crystal	space group	system	expt.	method	remark	result
RhNi5In3Sn3	Pmm2	neutral Sn vacancy (V_Sn) (next to 3 In, 4 Ni and 2 Rh), 24-atom cell	-	HSE06	-	density of states within about 0.4 eV of the Fermi level 0.381 states/eV per atom
Ca5MgTe6	C2/m	-	-	HSE06	-	calculated band gap 2.43 eV
cubic Hf3N4	-	Te-for-Hf substitution (Te_Hf), 1 in 24	undoped Hf3N4 (I-43d): band gap = 1.8 eV (at an unstated temperature, by x-ray absorption and emission)	MGGAC	-	calculated widest gap near the Fermi level 1.452 eV; calculated gap between filled and empty levels 1.452 eV
Hf3VC2As2	P3m1	neutral Hf vacancy (Vac_Hf) (site 1 of 3), 32-atom cell, from the pure elements	-	HSE06	doubtful: it includes the strain energy of another functional's geometry	defect formation energy 5.50 eV
macedonite (PbTiO3)	-	Re-for-Pb substitution (Re_Pb), 1 in 8	-	r2SCAN	-	net spin moment of the cell 3 μB
LiFeSn2O6	C2/c	Ru-for-Fe substitution (Ru_Fe), 1 in 4	-	HSE06	not the ground state	calculated gap between filled and empty levels 1.743 eV; net spin moment of the cell 16 μB; largest spin moment on one atom 4.156 μB
Ti3NbPt12	P4/mmm	neutral Ti vacancy (V_Ti) (site 1 of 2), 32-atom cell	-	r2SCAN	-	mean outward shift of the defect site's first shell of neighbours -0.014 Å; largest shift of a host atom 0.194 Å
2H-TaSe2	-	Sn-for-Ta substitution (Sn_Ta), 1 in 8	-	rVV10	doubtful: the cell's symmetry or starting geometry may have kept it from a lower structure	density of states within about 0.4 eV of the Fermi level 0.655 states/eV per atom
Cu2FeAlO4	P-3m1	-	-	PET-OMat-S (machine-learned potential)	-	shear modulus (Hill average) 71.54 GPa; Young's modulus (Hill average) 184.2 GPa; elastic constant C11 261.5 GPa; elastic constant C12 43.05 GPa; elastic constant C13 67.13 GPa; elastic constant C33 481.8 GPa
SrCuZn	P-62m	-	-	r2SCAN	-	density of states within about 0.4 eV of the Fermi level 0.561 states/eV per atom
Zr2TiNb2N5	I4mm	-	-	PBEsol	-	lowest optical phonon at the zone centre (negative if imaginary) 100.9 cm⁻¹
CaRuSn	P4/nmm	(100)-oriented surface, 11.3 Å film	-	r2SCAN	-	surface energy 1.22 J/m²
CoAuSn4	P4/mmm	(101)-oriented surface, 7.4 Å film	-	PBEsol	-	density of states within about 0.2 eV of the Fermi level 0.538 states/eV per atom
Mg2GeO4	I4_1/amd	Mo-for-Ge substitution (Mo_Ge), 1 in 4	Mg2GeO4 (spinel, Fd-3m): optical gap = 5.1 eV (film, spectroscopic ellipsometry)	r²SCAN0	doubtful	calculated widest gap near the Fermi level 3.359 eV
RbAlSbH	R3m	(11-20)-oriented surface, 8.7 Å film	-	LDA	doubtful: it includes the strain energy of another functional's geometry	surface energy 0.41 J/m²
ordered Cd0.8Zn0.2S	I-4	-	-	PBEsol	-	calculated widest gap near the Fermi level 1.158 eV; calculated gap between filled and empty levels 1.158 eV
Sr2Ga2TaNbO10	P-1	-	-	DD-RSH-CAM	-	onset of strong absorption (10 per μm) 6.801 eV; reflectance at 589 nm 9.194 %; refractive index at 589 nm 1.870; extinction coefficient at 589 nm 0.000; refractive index at 193 nm 2.423; extinction coefficient at 193 nm 0.009
In8N7As	Pm	neutral N vacancy (site 2 of 7), 32-atom cell, from the pure elements	-	HSE06	doubtful: it includes the strain energy of another functional's geometry	defect formation energy 1.75 eV
Zr4InSiC2	P-6m2	-	-	PBEsol	-	density of states within about 0.4 eV of the Fermi level 0.356 states/eV per atom
RuW3Ni2Cu2Al8	Fmmm	-	-	r2SCAN	-	volume 13.6 Å³ per atom
HfZr2TiS8	C222	-	-	HSE06	-	volume 23.0 Å³ per atom
V2Pt3Pd	Cmmm	-	-	PBEsol	without LO-TO splitting	top optical phonon 264 cm⁻¹
YRh4Ga2Al	R-3m	neutral Rh vacancy (V_Rh) (11-fold site), 32-atom cell, from the pure elements	-	r2SCAN	-	defect formation energy 1.02 eV
HgGa4Sb4Se	Cm	S substituting for Sb (site 4 of 4), 1 in 12	-	HSE06	-	calculated gap between filled and empty levels 0.000 eV